crystal & symmetry & case & observed & method & remark & result \\
\hline
Hf2CSe & P63/mmc & (0001) surface, another cut & - & r²SCAN & - & surface energy 1.98 J m⁻² \\
La$_{4}$C$_{2}$F$_{5}$(001) surface & Immm & - & - & r²SCAN+rVV10 & - & workfunction 2.13 eV \\
SnAu$_{2}$Y & Fm$\bar{3}$m & spin-unpolarized & - & r²SCAN & - & E$_{f}$ -0.70 eV/atom \\
ThMn2Si2 & I4/mmm & - & - & r²SCAN & - & computed band-gap energy 0.00 eV \\
TiN/AlN/GaN structure under −2.2% strain with a 13-monolayer AlN barrier and In in channel plane 2 & - & - & - & LDA & planes in order from the GaN & carrier density per unit area 28.5 10¹²/cm²; minimum nitride-plane buckling Δz$_{min}$ 0.58 Å; depth of the 2DEG 3.44 Å; subband splitting energy 1.10 eV \\
rhombohedral aluminium carbide & R$\bar{3}$m & - & band gap = 2.3 eV (single crystal, optical absorption) & r²SCAN & - & computed band-gap energy 1.70 eV \\
ZrWRu2P2 & P21/m & - & - & GGA-PBEsol & - & theoretical density 10.61 g/cm3; Fermi-level density of states 0.63 per eV per atom \\
SiC: 4H-SiC with 1 N and 1 H added, structure fb60a1 & - & - & - & PBEsol & - & energy difference ΔE with respect to the starting configuration -0.95 eV \\